With HSE06, we obtain for Sr2ZnO3 [P-3m1] (constrained to the Ca2ZnO3 lattice) a computed band gap of 4.88 eV. With GLLB-SC, we obtain for InGaO3 [P61] (ε_[0001] = -2%, uniaxial) a computed band gap of 4.43 eV. Experimentally, unstrained InGaO3 (β-Ga2O3 type, C2/m) has a band gap of 3.3 eV (approximate). Calculations on BaPbSn2O6 [Amm2] ((001) biaxial strain, ε = -1%) with HSE06@PBE yield a computed band gap of 2.56 eV. Calculations on ordered Sc0.5In0.25Ga0.25N [Ima2] with HSE06 yield a computed band gap of 2.94 eV. Calculations on IrBO3 [R-3c] with HSE06 yield a computed band gap of 3.57 eV. Calculations on PtTe2 [Pa-3] with LDA yield a computed band gap of 0.00 eV. Measurements on PtTe2 (1T monolayer, P-3m1) find a band gap of 0.51 eV (monolayer, film, scanning tunneling spectroscopy). With HSE06, we obtain for ordered Ba0.25Ca0.75S [Cmmm] (Cmmm configuration) a computed band gap of 3.21 eV. With r2SCAN, we obtain for Lu2ScAlO6 [C2/m] (ε_[010] = -1.5%, uniaxial) a computed band gap of 4.49 eV.